Computed values

EuSb2O4Cl in P4/mmm by r2SCAN+rVV10 → magnetic moment 0.00 μB per atom
Rb2Li2PtSe3 in Immm by vdW-DF-cx → magnetic moment 0.00 μB per atom
Lu2HfO4Br2 in I4/mmm by GGA-PBE → magnetic moment 0.00 μB per atom
ZnMn(CO3)2 in R-3 by r2SCAN+U → magnetic moment 0.00 μB per atom
HgAu2Se2 in C2/c by r2SCAN+rVV10 → magnetic moment 0.00 μB per atom
La2ThSnS3 in Cc by r2SCAN+rVV10 → magnetic moment 0.00 μB per atom
Tl2HgGeSe4 in I-42m by r²SCAN → magnetic moment 0.00 μB per atom
Tl3BrCl2 in P-3m1 by r2SCAN+rVV10 → magnetic moment 0.00 μB per atom
U4BN4 in Cmcm by r²SCAN → magnetic moment 0.00 μB per atom
Na2TiN2 in I-42d by HSE → magnetic moment 0.00 μB per atom
Y4Ni2TlGe4 in C2/m by r²SCAN → magnetic moment 0.00 μB per atom
Cs2AgReCl6 in Fm-3m by r²SCAN → magnetic moment 0.00 μB per atom
Fe3GeO6 in R3 by r2SCAN+rVV10 (remark: the magnetic order is undecided) → magnetic moment 0.00 μB per atom
PbHg3Te4 in I-42m by r2SCAN+rVV10 → magnetic moment 0.00 μB per atom
MnVO3 in Cc by r2SCAN+rVV10 → magnetic moment 1.20 μB per atom
Hf2Fe3Co3Si4 in P6/mmm by r²SCAN → magnetic moment 0.40 μB per atom
perovskite barium zirconium sulfide in Pnma by r2SCAN+rVV10 → magnetic moment 0.00 μB per atom
cubic manganese hexafluorozirconate by r2SCAN+U → magnetic moment 0.00 μB per atom
spinel iron(II,III) sulfide by r²SCAN → magnetic moment 0.57 μB per atom; vs measured: saturation moment per atom 0.5343 μB (powder, 5 K, magnetometry)
RbSbTeO6 in Imma by r²SCAN → magnetic moment 0.00 μB per atom
Zr2BSe2 in P-3m1 by r2SCAN+rVV10 → magnetic moment 0.00 μB per atom
Ca4Ti3O10 in I4/mmm by GGA-PBE → magnetic moment 0.00 μB per atom
GaV2Cl7 in R-3 by r2SCAN+rVV10 → magnetic moment 0.00 μB per atom
CoAuF6 in I4/m by r2SCAN+U → magnetic moment 0.00 μB per atom
Ca2Ru3Rh3B4 in P6/mmm by GGA-PBEsol → magnetic moment 0.00 μB per atom
KNi3P in I4mm by r2SCAN+rVV10 → magnetic moment 0.00 μB per atom
ordered Cs0.5K0.5FeS2 in Cmc2_1 by r²SCAN → magnetic moment 0.00 μB per atom
Na4Be7P6 in C2 by GGA-PBE → magnetic moment 0.00 μB per atom
Mg6Ni23 in Fm-3m by r²SCAN → magnetic moment 0.37 μB per atom
IrF4 in Fdd2 by r²SCAN → magnetic moment 0.20 μB per atom
Ba3BiAs in R-3 by r²SCAN → magnetic moment 0.00 μB per atom
pyrochlore PTO by r2SCAN+U → magnetic moment 0.00 μB per atom